Simulation summary

Formula	Space group	System	Theory	Remark	Result	expt.
alpha-cristobalite SiO2	P43212	(001) surface, 8.8 Å film	GGA-PBE	-	CBM depth below vacuum 3.75 eV	SiO2 (amorphous): electron affinity 0.9 eV (298 K)
SnP	-	(100) film, about 12 Å thick, with Al for the outermost Sn	GGA-PBEsol	doubtful	density of states N(E) averaged over approximately EF ± 0.2 eV 0.336 states/eV per atom	-
MoSi2-type Hf2Cu	I4/mmm, #139	-	SevenNet-l3i5 (machine-learned potential)	-	volume per atom 18.7 A^3/atom	volume 18.64 Å³/atom (diffraction)
Ru (ruthenium metal)	-	(10-10) thin film, thickness of about 9 Å, with substitution of the outermost Ru by Pd	PBE+D2	-	work function 4.95 eV	-
Li9Bi2Sb	Immm	-	GGA-PBEsol	-	longitudinal sound velocity vl (polycrystalline) 3.705 km/s; polycrystalline transverse sound velocity 2.293 km/s; ΘD (elastic) 287.7 K	-
ZrTiGe2Si2	F222, #22	-	r²SCAN	-	density of states N(E) averaged over approximately EF ± 0.4 eV 0.338 states/eV per atom	-
C15 YIr2	Fd-3m, #227	-	r²SCAN	doubtful: the average over energy may be far from the value at the Fermi level itself, and can even change the other way	density of states N(E) averaged over approximately EF ± 0.4 eV 0.704 states/eV per atom	-
β-silicon nitride(0001) surface	-	7.3 Å slab	r²SCAN+D3(BJ)	-	surface energy γ 3.27 J/m²	Si3N4 (phase not stated): mean surface energy 1.8 J/m² (clean powder surface)